Computed values

- tetragonal ZrO$_2$: GGA-PBE computed energy gap 4.0 eV; vs lab value: band gap = 5.78 eV (tetragonal, direct)
- trigonal ScGe$_2$SbSe$_5$ [P3m1]: vdW-DF-C09 computed energy gap 0.7 eV
- rhombohedral Zn$_2$SSe [R3m], (11$\bar{2}$0) slab, 5.8-Å-thick slab: GLLB-SC computed energy gap 3.8 eV
- B$_2$PN, two-dimensional crystal: r²SCAN computed energy gap 2.0 eV
- orthorhombic Ti$_2$PtNiSi$_2$ [Pmc2$_1$]: GGA-PBE computed energy gap 0.0 eV
- monoclinic KAgSb$_2$S$_4$ [C2], (100) slab, 13.6-Å-thick slab: PBE+D4 computed energy gap 1.5 eV
- orthorhombic Y$_2$Sc$_4$AlGaN$_8$ [Cmmm]: SCAN computed energy gap 0.8 eV
- cubic Si$_3$Ge$_5$ [P$\bar{4}$3m]: LDA computed energy gap 0.2 eV
- CuZr2 [I4/mmm], (001) surface, 16.6 Å film: GGA-PBEsol computed energy gap 0.0 eV; vs lab value: bulk CuZr2 (I4/mmm): band gap = 0 eV (a metal, no gap)
- LiTiO2, (001) film, about 8 Å thick: optB88-vdW computed energy gap 0.0 eV
- In2AsSb [Pmn21], (100) surface, 6.8 Å film: HSEsol computed energy gap 0.9 eV; vs lab value: InAs0.50Sb0.50 (alloy, zinc blende, F-43m): band gap = 0.11 eV (film, 5 K, magneto-infrared transmission)
- hexagonal Sc$_2$Pb [P6$_3$/mmc], (10$\bar{1}$0) slab, 8.9-Å-thick slab: LDA computed energy gap 0.0 eV
- cubic MgZnAl$_4$O$_8$ [F$\bar{4}$3m]: PBE+D3(BJ) computed energy gap 4.8 eV
- TiMn2B6 [R-3m]: LDA computed energy gap 0.0 eV
- monoclinic SnGeSi$_4$O$_{12}$ [C2]: GGA-PBEsol computed energy gap 3.7 eV
- CuPt-type InAlP$_2$, (11$\bar{2}$0) slab, 8.0-Å-thick slab: HSE06@PBE computed energy gap 2.1 eV; vs lab value: In0.5Al0.5P (zincblende random alloy, F-43m): smallest direct gap = 2.6 eV (film, low-temperature optical absorption)